Task: estimate the PET-OMAD-S (machine-learned potential) result for C₂MgN₄Pb in C2/m, monoclinic.
Answer: E_f -0.27 eV per atom

Q: What does r²SCAN give for the cadmium tin sulfide Cd₂SnS₃ in P-3m1, trigonal?
A: The E_f is -0.63 eV per atom.

Q: What does r2SCAN+D3(BJ) give for LaCuMo2O6 in P4/mmm?
A: The E_f is -2.05 eV per atom.

Q: What does optB88-vdW give for the V-Co-Ni compound V₆CoNi in Pm-3, cubic?
A: The E_f is -0.19 eV per atom.

Q: What does LDA give for ferroelectric LiNbO3 in R3c?
A: The E_f is -3.05 eV per atom.
As measured, it has a formation enthalpy of -1365.2 kJ/mol (hexagonal, 298 K).

Task: estimate the GGA-PBE result for Ta2Nb2WC5 in Imm2.
Answer: E_f -0.47 eV per atom

Q: What does SevenNet-0 (machine-learned potential) give for In2HfNbSi2 in P-3m1?
A: The E_f is 0.10 eV per atom.

Task: estimate the MACE-MPA-0 (machine-learned potential) result for ordered CuTe₀.₅Se₀.₅ in P-6m2, hexagonal (remark: doubtful: it relaxed to a cell whose proportions differ from the given one's by over 8%).
Answer: E_f -0.04 eV per atom

Q: What does GGA-PBEsol give for the Pd-Pt-Mn compound PdPtMn₂ in F-43m, cubic (remark: not the ground state)?
A: The E_f is 0.09 eV per atom.

Task: estimate the PET-OMat-S (machine-learned potential) result for LaMnCrGe2 in I-4m2 (remark: not the ground state).
Answer: E_f -0.41 eV per atom

Q: What does GGA-PBEsol give for AsGaInN in R3m, rhombohedral?
A: The E_f is 0.17 eV per atom.

Task: estimate the r2SCAN+D3(BJ) result for As₂F₁₁I₂ in C2, monoclinic.
Answer: E_f -1.99 eV per atom

Task: estimate the PET-OMat-S (machine-learned potential) result for Sc4IrPtGa2 in R-3m.
Answer: E_f -0.85 eV per atom

Q: What does optB86b-vdW give for ordered Mg₀.₇₅Zn₀.₂₅O in P4/mmm, tetragonal?
A: The E_f is -2.61 eV per atom.

Task: estimate the PET-OMat-S (machine-learned potential) result for the Mg-Gd-Fe compound MgGdFe₄ in F-43m, cubic (remark: not the ground state).
Answer: E_f 0.03 eV per atom

Task: estimate the GGA-PBEsol result for the vanadium chromium oxide VCr₂O₆ in Cmmm, orthorhombic.
Answer: E_f -2.17 eV per atom

Task: estimate the PBE+D3(BJ) result for petedunnite (CaO₆Si₂Zn).
Answer: E_f -2.75 eV per atom

Q: What does LDA give for HfO₄S₄W₃ in Cmmm, orthorhombic?
A: The E_f is -1.74 eV per atom.

Q: What does RPBE give for Ge₃N₄ in I-43d, cubic (remark: doubtful: it includes the strain energy of another functional's geometry)?
A: The E_f is 0.20 eV per atom.
Experiment gives Ge3N4 (phase not stated) a formation enthalpy of -15.1 kcal/mol (298 K).

Q: What does r²SCAN give for ordered Sn₀.₅Si₀.₅O₂ in Cmmm, orthorhombic (remark: doubtful: it includes the strain energy of another functional's geometry)?
A: The E_f is -2.29 eV per atom.

Task: estimate the optB88-vdW result for GaGe₂SbTe₅ in P3m1, trigonal (remark: doubtful: it includes the strain energy of another functional's geometry).
Answer: E_f -0.13 eV per atom

Q: What does MACE-MPA-0 (machine-learned potential) give for the platinum cobalt nickel silicide PtCo₂NiSi₈ in C2/m, monoclinic?
A: The E_f is -0.45 eV per atom.

Q: What does GGA-PBEsol give for ordered Zr₀.₅Ti₀.₅O₂ in Pmc2₁, orthorhombic?
A: The E_f is -3.20 eV per atom.
Experiment gives ZrTiO4 (Pbcn) a formation enthalpy of -2024.1 kJ/mol (298 K).

Task: estimate the GGA-PBEsol result for Al₂O₄Zn spinel in Fd-3m, cubic.
Answer: E_f -2.70 eV per atom
In the lab, it shows a formation enthalpy of -2071.1 kJ/mol (cubic, 298 K).

Task: estimate the GGA-PBEsol result for the La-Zn compound La₂Zn₁₇ in R-3m, rhombohedral (remark: doubtful: it includes the strain energy of another functional's geometry).
Answer: E_f -0.25 eV per atom
In experiments on La2Zn17 (R-3m), the formation enthalpy is -473.2 kJ/mol (powder, 298 K, solution calorimetry in liquid tin).

Q: What does SCAN give for the calcium copper ruthenium oxide CaCu₃Ru₄O₁₂ in Im-3, cubic (remark: doubtful: it includes the strain energy of another functional's geometry)?
A: The E_f is -1.29 eV per atom.

Q: What does MACE-MPA-0 (machine-learned potential) give for Mn4Se3Te in Pmm2?
A: The E_f is -0.33 eV per atom.

Q: What does GGA-PBE give for NNbSiZr in R3m, rhombohedral?
A: The E_f is -0.86 eV per atom.

Q: What does GGA-PBEsol give for BiGeInTe₄ in P2, monoclinic (remark: doubtful: it includes the strain energy of another functional's geometry)?
A: The E_f is -0.08 eV per atom.

Task: estimate the SCAN result for Pb₃SeTe₂ in C2/m, monoclinic.
Answer: E_f -0.46 eV per atom

Q: What does GGA-PBE give for the Mn-Ru-Pt-Ga compound MnRuPtGa in F-43m, cubic?
A: The E_f is -0.36 eV per atom.

Q: What does GGA-PBEsol give for an atomically thin sheet of Sb₂SeTe₂?
A: The E_f is -0.12 eV per atom.